Simulation summary

[SevenNet-l3i5+D3(BJ) (machine-learned potential)] ScInN2 (space group Imma, No. 74): G_VRH = 95.46 GPa, E_Hill = 244.7 GPa, maximum phonon frequency at Γ (simulation cell) = 576.2 cm⁻¹, energy relative to the R-3m ordering = 12.21 meV per atom, VRH Poisson's ratio = 0.282, v_L (polycrystal) = 6.958 km/s
[PET-OMAD-S (machine-learned potential)] SnCdSeTe (space group R3m): G_VRH = 15.97 GPa, E_Hill = 43.43 GPa, elastic constant C11 = 79.58 GPa, elastic constant C12 = 36.54 GPa, elastic constant C13 = 46.15 GPa, elastic constant C33 = 54.87 GPa
[PET-OMAD-S (machine-learned potential)] Sc3InN4 (space group Pm-3m): G_VRH = 136.8 GPa, E_Hill = 333.6 GPa, elastic constant C11 = 366.4 GPa, elastic constant C12 = 113.7 GPa, elastic constant C44 = 144.3 GPa, VRH Poisson's ratio = 0.219
[SevenNet-l3i5 (machine-learned potential)] HfTi4N5 (space group R-3m, No. 166): G_VRH = 135.0 GPa, E_Hill = 348.4 GPa, elastic constant C11 = 441.3 GPa, elastic constant C12 = 182.6 GPa, elastic constant C13 = 200.7 GPa, elastic constant C33 = 443.9 GPa [lab value: Ti0.8Hf0.2N (alloy, Fm-3m): Young's modulus = 447 GPa (film, Berkovich nanoindentation)]
[r²SCAN] Cd3Hg3Zn2Se8 (space group Cmm2, No. 35): G_VRH = 17.31 GPa, E_Hill = 46.92 GPa, VRH Poisson's ratio = 0.355, v_L (polycrystal) = 3.462 km/s, speed of sound (shear waves, polycrystal) = 1.639 km/s
[PET-MAD-S 1.6 (machine-learned potential)] InAlP2 (space group P3m1, No. 156), using the GaAlP2 cell parameters: G_VRH = 33.89 GPa, E_Hill = 93.02 GPa, elastic constant C11 = 169.7 GPa, elastic constant C12 = 104.2 GPa, elastic constant C13 = 82.45 GPa, elastic constant C33 = 219.3 GPa
[PET-OMat-S (machine-learned potential)] Mn2CoCuSb2 (space group R3m, No. 160): G_VRH = 46.06 GPa, E_Hill = 118.7 GPa, elastic constant C11 = 155.2 GPa, elastic constant C12 = 67.83 GPa, elastic constant C13 = 58.30 GPa, elastic constant C33 = 163.2 GPa
[PET-OMat-S (machine-learned potential)] Sn3Ge3N8 (space group R3, No. 146): G_VRH = 56.47 GPa, E_Hill = 146.8 GPa, elastic constant C11 = 203.5 GPa, elastic constant C12 = 72.64 GPa, elastic constant C13 = 72.54 GPa, elastic constant C33 = 263.4 GPa
[MACE-MPA-0 (machine-learned potential)] SnGeSi4 (space group P3m1, No. 156): G_VRH = 34.91 GPa, E_Hill = 90.65 GPa, elastic constant C11 = 122.9 GPa, elastic constant C12 = 48.66 GPa, elastic constant C13 = 47.69 GPa, elastic constant C33 = 142.2 GPa
[PET-OMat-S+D3(BJ) (machine-learned potential)] Ti3Si3N8 (space group R-3m, No. 166): G_VRH = 99.09 GPa, E_Hill = 262.4 GPa, elastic constant C11 = 409.6 GPa, elastic constant C12 = 156.7 GPa, elastic constant C13 = 160.6 GPa, elastic constant C33 = 467.5 GPa
[PET-OMat-S (machine-learned potential)] NaCs3BrICl2 (space group P4/mmm, No. 123): G_VRH = 5.50 GPa, E_Hill = 14.16 GPa, elastic constant C11 = 22.49 GPa, elastic constant C12 = 3.22 GPa, elastic constant C13 = 5.01 GPa, elastic constant C33 = 29.56 GPa
[PET-OMat-S (machine-learned potential)] LuSbAs (space group C2): G_VRH = 33.19 GPa, E_Hill = 85.68 GPa
[MACE-MPA-0 (machine-learned potential)] Li4Ag2ZnSn (space group R3m, No. 160): G_VRH = 20.65 GPa, E_Hill = 53.12 GPa, elastic constant C11 = 84.74 GPa, elastic constant C12 = 26.36 GPa, elastic constant C13 = 15.08 GPa, elastic constant C33 = 90.81 GPa
[PET-OMat-S (machine-learned potential)] InTe (indium monotelluride) (space group P63/mmc, No. 194): G_VRH = 16.90 GPa, E_Hill = 44.52 GPa, energy difference ΔE vs. the rock salt (B1) structure = 29.35 meV per atom, VRH Poisson's ratio = 0.317, v_L (polycrystal) = 3.144 km/s, speed of sound (shear waves, polycrystal) = 1.627 km/s
[GFN1-xTB (tight binding)] Ti3HfCN3 (space group R3m, No. 160): G_VRH = 110.5 GPa, E_Hill = 282.7 GPa, elastic constant C11 = 366.8 GPa, elastic constant C12 = 148.9 GPa, elastic constant C13 = 133.4 GPa, elastic constant C33 = 360.0 GPa
[PBEsol] CuAu-ordered InGaSb2 (space group P-4m2) (remark: doubtful): G_VRH = 23.06 GPa, E_Hill = 59.62 GPa, elastic constant C11 = 79.26 GPa, elastic constant C12 = 27.75 GPa, elastic constant C13 = 36.57 GPa, elastic constant C33 = 71.67 GPa
[MACE-MPA-0 (machine-learned potential)] InAl5N5Sb (space group P3m1): G_VRH = 40.66 GPa, E_Hill = 108.2 GPa, elastic constant C11 = 234.2 GPa, elastic constant C12 = 96.19 GPa, elastic constant C13 = 71.46 GPa, elastic constant C33 = 105.4 GPa
[PET-OMAD-S (machine-learned potential)] InGa3Al2N6 (space group P3m1): G_VRH = 91.85 GPa, E_Hill = 234.2 GPa, elastic constant C11 = 302.6 GPa, elastic constant C12 = 116.9 GPa, elastic constant C13 = 93.47 GPa, elastic constant C33 = 348.7 GPa
[PET-OMat-S (machine-learned potential)] GaSb (gallium antimonide) (space group P63/mmc, No. 194): G_VRH = 8.00 GPa, E_Hill = 22.89 GPa, energy difference ΔE with respect to the wurtzite phase = 204.8 meV per atom [lab value: GaSb (sphalerite, F-43m): Young's modulus = 76 GPa; GaSb (zincblende, F-43m): shear modulus = 35.4 GPa (isotropic polycrystal average)]
[MACE-MPA-0 (machine-learned potential)] Sn3Zr3N8 (space group Imm2): G_VRH = 57.85 GPa, E_Hill = 153.4 GPa, VRH Poisson's ratio = 0.326, v_L (polycrystal) = 5.926 km/s, speed of sound (shear waves, polycrystal) = 3.009 km/s, Debye temperature (elastic) = 418.9 K
[PET-MAD-S 1.6 (machine-learned potential)] In8N5Sb3 (space group Pm, No. 6): G_VRH = 17.32 GPa, E_Hill = 47.03 GPa, VRH Poisson's ratio = 0.358, v_L (polycrystal) = 3.563 km/s, speed of sound (shear waves, polycrystal) = 1.677 km/s, Debye temperature (elastic) = 198.1 K
[PET-OMat-S (machine-learned potential)] TiHf2Si6 (space group C222): G_VRH = 81.17 GPa, E_Hill = 202.2 GPa, VRH Poisson's ratio = 0.245, v_L (polycrystal) = 5.960 km/s, speed of sound (shear waves, polycrystal) = 3.462 km/s, Debye temperature (elastic) = 457.5 K
[PET-MAD-S 1.6 (machine-learned potential)] Hg3S2Se (space group I-4m2), on the lattice of Cd3S2Se: G_VRH = 10.36 GPa, E_Hill = 29.38 GPa, elastic constant C11 = 79.09 GPa, elastic constant C12 = 43.87 GPa, elastic constant C13 = 56.38 GPa, elastic constant C33 = 65.94 GPa
[PET-OMat-S (machine-learned potential)] Ge3SSeTe (space group P3m1, No. 156): G_VRH = 19.16 GPa, E_Hill = 48.43 GPa, elastic constant C11 = 78.53 GPa, elastic constant C12 = 25.05 GPa, elastic constant C13 = 25.09 GPa, elastic constant C33 = 32.09 GPa